Calculated properties

Task: estimate the r2SCAN+rVV10 result for Be₂Zn₅S₇ [R3m, rhombohedral] (+2% (0001) biaxial strain).
Answer: atomic volume 18.5 Å^3/atom

Q: What does MACE-MPA-0 (machine-learned potential) give for Pb₃HgSnS₅ [R3m, rhombohedral]?
A: The atomic volume is 25.5 Å^3/atom.

Q: What does DFT-r2SCAN give for ordered Ba₁.₅Ca₀.₅HfSe₄ [P3̄m1, trigonal]?
A: The atomic volume is 33.6 Å^3/atom.

Q: What does DFT-PBEsol give for ordered MgZr₀.₅Ti₀.₅O₃ [R3, rhombohedral] (-1.2% (112̄0) biaxial strain)?
A: The atomic volume is 10.6 Å^3/atom.

Q: What does MACE-MPA-0 (machine-learned potential) give for Fe2Co3Ga [P-3m1] (+2% biaxial strain in the (0001) plane)?
A: The atomic volume is 12.1 Å^3/atom.

Task: estimate the PET-MAD-S 1.6 (machine-learned potential) result for CuInTe2 [R3m].
Answer: atomic volume 30.1 Å^3/atom
Experiment gives CuInTe2 (I-42d) a volume of 29.33 Å³/atom (diffraction).

Task: estimate the DFT-PBEsol result for high-temperature trivanadium pentoxide [C2/c, monoclinic] (at 2.5 GPa).
Answer: atomic volume 9.8 Å^3/atom
Experiment gives V3O5 (C2/c) at ambient pressure a volume of 10.17 Å³/atom (diffraction).

Q: What does DFT-HSE06 give for PdIrNi2Ge2 [P-6m2]?
A: The atomic volume is 13.3 Å^3/atom.

Task: estimate the DFT-r2SCAN result for lanthanum yttriate (LaYO₃) [R3̄, rhombohedral] (-0.75% (112̄0) biaxial strain).
Answer: atomic volume 15.9 Å^3/atom

Task: estimate the DFT-PBEsol result for silver(I) dicyanamide (AgC₂N₃) [Pnma, orthorhombic] (at 2 GPa).
Answer: atomic volume 13.2 Å^3/atom
Experiment gives AgC2N3 (Pnma) at ambient pressure a volume of 14.53 Å³/atom (diffraction).

Task: estimate the DFT-r2SCAN result for MgMn₂SnO₆ [R3, rhombohedral].
Answer: atomic volume 10.7 Å^3/atom

Q: What does PET-OMAD-S (machine-learned potential) give for VNi₂Si [P2₁/m, monoclinic]?
A: The atomic volume is 11.4 Å^3/atom.

Q: What does PET-OMat-S (machine-learned potential) give for B₇N₃P₃As [Imm2, orthorhombic] (at 12 GPa)?
A: The atomic volume is 8.9 Å^3/atom.

Task: estimate the DFT-HSE06 result for TaGe2 [Pnma].
Answer: atomic volume 16.8 Å^3/atom
Experimentally, TaGe2 (P6222) has a volume of 15.79 Å³/atom (diffraction).

Q: What does DFT-PBEsol give for rock-salt SnSe [Fm-3m] (+2.25% biaxial strain in the (111) plane)?
A: The atomic volume is 26.8 Å^3/atom.
When unstrained SnSe (Fm-3m) is measured, the volume is 27.27 Å³/atom (diffraction).

Task: estimate the DFT (LDA) result for PbZnSe₂ [I4̄2d, tetragonal].
Answer: atomic volume 24.4 Å^3/atom

Task: estimate the revTPSS result for Sc₂IrCo [P4/mmm, tetragonal].
Answer: atomic volume 15.8 Å^3/atom

Q: What does PET-OMAD-S (machine-learned potential) give for Sn4Hg2S3Te3 [Pm]?
A: The atomic volume is 28.6 Å^3/atom.

Q: What does DFT-r2SCAN give for wurtzite-stannite copper zinc tin sulphide?
A: The atomic volume is 19.8 Å^3/atom.
Experimentally, Cu2ZnSnS4 (I-4) has a volume of 20.02 Å³/atom (293 K, diffraction).

Q: What does PET-MAD-S 1.6 (machine-learned potential) give for Mg7Sn [Fm-3m]?
A: The atomic volume is 22.8 Å^3/atom.

Task: estimate the DFT-r2SCAN result for Mn2PtNiN [P4/mmm] (at 10 GPa).
Answer: atomic volume 11.4 Å^3/atom

Task: estimate the DFT-r2SCAN result for ordered Sc₀.₆In₀.₂Ga₀.₂N [Imm2, orthorhombic] (-3% (001) biaxial strain).
Answer: atomic volume 10.9 Å^3/atom

Task: estimate the DFT-PBEsol result for Sr2CdGeN [P21/m].
Answer: atomic volume 24.2 Å^3/atom

Q: What does DFT-PBEsol give for Cs₂AuBi [Cmcm, orthorhombic] (+1.5% (001) biaxial strain)?
A: The atomic volume is 42.9 Å^3/atom.